{"formula": "trigonal Ti5SSe9", "sg": "P3m1, #156", "case": "in the unit cell of Hf5SSe9", "xc": "HSE06+D3(BJ)", "calculated lowest direct band-gap energy E_dir [eV]": 0.791}
{"formula": "orthorhombic TiSnSe4", "sg": "Imm2, #44", "xc": "PBEsol+DMFT", "calculated VBM–CBM gap [eV]": 0.00}
{"formula": "C10H4N4S4", "sg": "P21/c", "case": "at 4 GPa", "xc": "HSE06+D3", "a-axis length [Å]": 5.475, "b-axis lattice constant [Å]": 5.621, "unit-cell parameter c [Å]": 16.07, "crystal density [g/cc]": 2.110, "average distance from each atom to its closest neighbor [Å]": 1.300, "shortest C–neighbor distance in the first coordination shell [Å]": 1.076, "experiment": "C10H4N4S4 (P21/c): a = 5.814, b = 5.81, c = 17.366 Å (single crystal, 291 K, single-crystal X-ray diffraction, on the paper's own axes)"}
{"formula": "tetragonal YSc2InN", "sg": "P4/mmm, #123", "xc": "DFT (r2SCAN)", "volume per atom [A^3/atom]": 19.3}
{"formula": "cubic Cs2AgBiBr6", "sg": "Fm-3m, #225", "case": "-1.2% (001) biaxial strain", "xc": "DFT (LDA)", "electron effective mass [m0]": 0.27}
{"formula": "tetragonal YAuAg", "sg": "I4mm, #107", "xc": "MACE-MPA-0 (machine-learned potential)", "single-crystal elastic constant C44 [GPa]": 29.92, "Poisson's ratio (Voigt–Reuss–Hill average)": 0.321, "speed of sound (longitudinal, polycrystalline) [km s⁻¹]": 3.598, "transverse wave speed cT in a polycrystalline solid [km s⁻¹]": 1.849, "elastic Debye temperature θD [K]": 221.6}
{"formula": "tetragonal FePd2Ga", "sg": "P4/mmm, #123", "xc": "DFT (r2SCAN)", "volume per atom [A^3/atom]": 14.2}
{"formula": "Hf3Zr2N5", "sg": "C2/m", "xc": "PET-OMAD-S (machine-learned potential)", "softest optical mode frequency at q = 0 (negative if unstable) [cm⁻¹]": 103.5}
{"formula": "monoclinic Au3Cd2AsO6", "sg": "C2/m, #12", "xc": "DFT (PBEsol)", "remark": "without LO-TO splitting", "highest-frequency Γ mode without LO–TO splitting [cm⁻¹]": 652}
{"formula": "tetragonal FePtAl2", "sg": "P4/mmm, #123", "xc": "hybrid DFT (HSE06)", "softest optical mode frequency at q = 0 (negative if unstable) [cm⁻¹]": 141.4}
{"formula": "CaLaAuSSe2", "sg": "Cmcm", "xc": "M08-SO", "calculated lowest direct band-gap energy E_dir [eV]": 3.924}
{"formula": "HgF", "sg": "I4/mmm", "case": "at 1.5 GPa", "xc": "optPBE-vdW", "remark": "without LO-TO splitting", "highest-frequency Γ mode without LO–TO splitting [cm⁻¹]": 316}
{"formula": "monoclinic AlB3NP3", "sg": "Pm, #6", "xc": "DFT (r2SCAN)", "volume per atom [A^3/atom]": 11.9}
{"formula": "tetragonal Na3AlF6", "sg": "I4/mmm, #139", "case": "at 10 GPa", "xc": "hybrid DFT (HSE06)", "calculated VBM–CBM gap [eV]": 7.83}
{"formula": "tetragonal Hf2Mn", "sg": "I4/mmm, #139", "case": "in the unit cell of Ta2Mn", "xc": "DFT (PBEsol)", "calculated VBM–CBM gap [eV]": 0.00}
{"formula": "tetragonal Ni5AlSe2", "sg": "I4/mmm, #139", "case": "+1.5% (001) biaxial strain", "xc": "r2SCAN+D3(BJ)", "volume per atom [A^3/atom]": 14.4}
{"formula": "tetragonal Tl2FeF5", "sg": "P4/mmm, #123", "xc": "PET-OMat-S (machine-learned potential)", "volume per atom [A^3/atom]": 20.2}
{"formula": "tetragonal TaCoPt2Al4", "sg": "P4/mmm, #123", "case": "in the unit cell of TaCoNi2Al4", "xc": "DFT (LDA)", "magnetic moment [μB/atom]": 0.00}
{"formula": "hexagonal CoSi2", "sg": "P6/mmm, #191", "xc": "DFT (r2SCAN)", "density of states within about 0.2 eV of the Fermi energy [states/eV per atom]": 0.883, "mean Fermi velocity ⟨vF⟩ [10⁵ m/s]": 3.942, "E − E(I4/mcm) [meV atom⁻¹]": 711.4}
{"formula": "Co2Pt4AuCu", "sg": "P4mm", "xc": "DFT (r2SCAN)", "volume per atom [A^3/atom]": 14.2}
{"formula": "La2Cu2Mg", "sg": "Immm", "xc": "DFT (PBEsol)", "density of states within about 0.2 eV of the Fermi energy [states/eV per atom]": 0.792}
{"formula": "cubic C", "sg": "Fd-3m, #227", "xc": "LCBOP (force field)", "E − E(C2/m) [meV atom⁻¹]": -270.5}
{"formula": "rhombohedral La2CdPtO6", "sg": "R-3, #148", "case": "uniaxial strain ∥ [1-100]: -1.2%", "xc": "evGW@r2SCAN", "calculated lowest direct band-gap energy E_dir [eV]": 4.125}
{"formula": "cubic PuSb", "sg": "Fm-3m, #225", "xc": "MACE-MPA-0 (machine-learned potential)", "ΔEf [eV atom⁻¹]": -0.70, "experiment": "formation enthalpy = -150 kJ/mol (298 K)"}